Simulation summary

We ran DFT-PBE on CuAu-type Ga₀.₅In₀.₅P and found that its C33 is 104.7 GPa, its C44 is 49.97 GPa, its VRH Poisson's ratio is 0.255, its estimated Vickers hardness (empirical correlation) is 5.895 GPa, its v_L (polycrystal) is 5.225 km/s and its v_t (polycrystal) is 2.997 km/s.
When In2GaAlO6 (Cm) (-2% biaxial strain in the (001) plane) is calculated with DFT (r2SCAN), the volume per atom is 11.4 Å3/atom.
We ran DFT-PBE on Ga2AlNAs2 (I-4m2) and found that its unit cell dimension a is 3.789 Å, its length of lattice vector c is 15.99 Å, its ρ is 4.779 g/cm^3 and its average nearest-neighbor distance is 2.275 Å.
We ran DFT-PBE on tetragonal ordered Zr₀.₅Ti₀.₅SnO₄ (I4̄, no. 82) and found that its electron effective mass m* is 0.74 m0.
We ran DFT-PBEsol on wurtzite AlSb (under biaxial strain of +1.5% in the (0001) plane) and found that its volume per atom is 30.0 Å3/atom. In the lab, unstrained AlSb (F-43m) shows a volume of 28.86 Å³/atom (diffraction).
When tetragonal CoCuAl₂ (P4/mmm, no. 123) is calculated with DFT-PBEsol, the Debye temperature (elastic) is 499.1 K.
We ran vdW-DF on orthorhombic CdVO₃ (Cmcm, no. 63) (remark: doubtful: it includes the strain energy of another functional's geometry) and found that its formation energy from the elements is -2.16 eV/atom.
We ran DFT (LDA) on hexagonal MoSSe (P6̄m2, no. 187) (under biaxial strain of +1.5% in the (0001) plane) and found that its E_strain is 6.408 meV/atom and its average in-plane stress (σ_xx + σ_yy)/2 (tensile > 0) is 3.752 GPa.
We ran GFN1-xTB (tight binding) on monoclinic GeSi₂N₄ (Pm, no. 6) (+0.5% [100] uniaxial strain) and found that its harmonic mean of the directional hole effective masses is 1.998 m0, its E_strain is 0.174 meV/atom and its applied uniaxial stress (σ > 0 for tension) is 0.957 GPa.
We ran HSE06@PBE on a freestanding sheet of AlNbAs₂Br₂ (in-plane strain: -0.8%, biaxial) and found that its computed smallest direct gap is 1.347 eV.
When tetragonal CaSi₂ is calculated with vdW-DF-cx, the density of electronic states g(E) within roughly 0.2 eV on either side of the Fermi level is 0.267 states/eV per atom.
We ran DFT-PBE on Cu and found that its ρ is 8.791 g/cm^3, its average nearest-neighbor distance is 2.570 Å, its unit cell dimension a is 3.635 Å and its closest interatomic contact involving copper is 2.570 Å. Measurements on it find a density of 8.92 g/cm³ (annealed) and a = 3.61 Å (fcc, 298 K).
When orthorhombic Ti₂PtPdSi₂ (Pmn2₁, no. 31) (under biaxial strain of +3% in the (100) plane, other dimensions fixed) is calculated with DFT (r2SCAN), the average nearest-neighbor distance is 2.533 Å, the shortest Si–neighbor distance in the first coordination shell is 2.456 Å and the distance from Si to its farthest first-shell neighbor is 2.817 Å.
When monoclinic GaB₄As₅ (Cm, no. 8) is calculated with DFT (r2SCAN), the volume per atom is 15.3 Å3/atom.
We ran LAK on TiWVC2 (R3m) and found that its density of electronic states g(E) within roughly 0.2 eV on either side of the Fermi level is 0.389 states/eV per atom.
When orthorhombic ZnSeO₃ (Pbca, no. 61) (+0.75% [100] uniaxial strain) is calculated with DFT-PBEsol, the volume per atom is 13.5 Å3/atom. Experimentally, unstrained ZnSeO3 (Pbca) has a volume of 13.40 Å³/atom (diffraction).
We ran DFT (LDA) on monoclinic ordered Al₀.₂₅In₀.₇₅N (Cm, no. 8) (under biaxial strain of -1.5% in the (010) plane) and found that its volume per atom is 13.6 Å3/atom.
When a freestanding sheet of MoO₃ is calculated with HSE06@PBE, the computed smallest direct gap is 4.165 eV.
When monoclinic SrAgCrF₇ (C2, no. 5) is calculated with DFT (r2SCAN), the largest single-site spin moment (m_max) is 2.800 μB.
When cubic CoCu (Fd3̄m, no. 227) is calculated with TPSS (remark: doubtful: it includes the strain energy of another functional's geometry), the ΔE vs. R3̄m order is 1.939 meV/atom.
We ran DFT-PBE on monoclinic ordered Hf₀.₅Zr₀.₅NbO₄ (P2/m, no. 10) (+3% [010] uniaxial strain) (remark: doubtful: the average over energy may be far from the value at the Fermi level itself, and can even change the other way) and found that its density of electronic states g(E) within roughly 0.4 eV on either side of the Fermi level is 0.634 states/eV per atom.
When monoclinic ordered Sn₀.₅Si₀.₅O₂ (P2₁/c, no. 14) (under an applied pressure of 7.5 GPa) is calculated with hybrid DFT (HSE06), the computed VBM–CBM gap is 4.34 eV.
We ran DFT-PBE on orthorhombic ordered Hf₀.₇₅Zr₀.₂₅O₂ (Pmm2, no. 25) (under biaxial strain of +0.8% in the (001) plane) and found that its E_strain is 2.285 meV/atom and its average in-plane stress (σ_xx + σ_yy)/2 (tensile > 0) is 4.363 GPa.
When tetragonal ordered PbS₀.₂₅Se₀.₇₅ (P4/mmm, no. 123) (-1.5% [001] uniaxial strain) is calculated with DFT-PBEsol, the volume per atom is 27.4 Å3/atom.
When hexagonal Ir₆PtNi (P6̄m2, no. 187) is calculated with BLYP, the density of electronic states g(E) within roughly 0.2 eV on either side of the Fermi level is 1.731 states/eV per atom.
When bct Sn (I4/mmm) (started as Immm) is calculated with DFT (r2SCAN), the volume per atom is 27.2 Å3/atom. When it is measured, the volume is 29.51 Å³/atom (diffraction).
When orthorhombic GaIn₂Sb₃ (Cmcm, no. 63) is calculated with DFT-PBEsol, the formation energy from the elements is 0.12 eV/atom.
We ran PBE+D3(BJ) on InGaAsSb (P3m1) (-0.8% biaxial strain in the (10-10) plane) and found that its density of electronic states g(E) within roughly 0.2 eV on either side of the Fermi level is 0.090 states/eV per atom.
When W3MoO12 (P4) (-1% biaxial strain in the (001) plane) is calculated with PET-OMAD-S (machine-learned potential), the volume per atom is 13.4 Å3/atom.
When TiNiSi (F-43m) is calculated with DFT (r2SCAN), the modulus of rigidity (Hill average) is 105.0 GPa, the E_VRH is 261.4 GPa, the C11 is 295.1 GPa, the C12 is 108.6 GPa and the C44 is 113.6 GPa.
When orthorhombic Ba₃ZrNb₂O₉ (Cmmm, no. 65) is calculated with DFT-PBEsol, the volume per atom is 13.9 Å3/atom.
We ran DFT-PBE on rhombohedral MgGa₂Sb₂ (R3̄m, no. 166) and found that its bulk modulus B_0 is 44 GPa.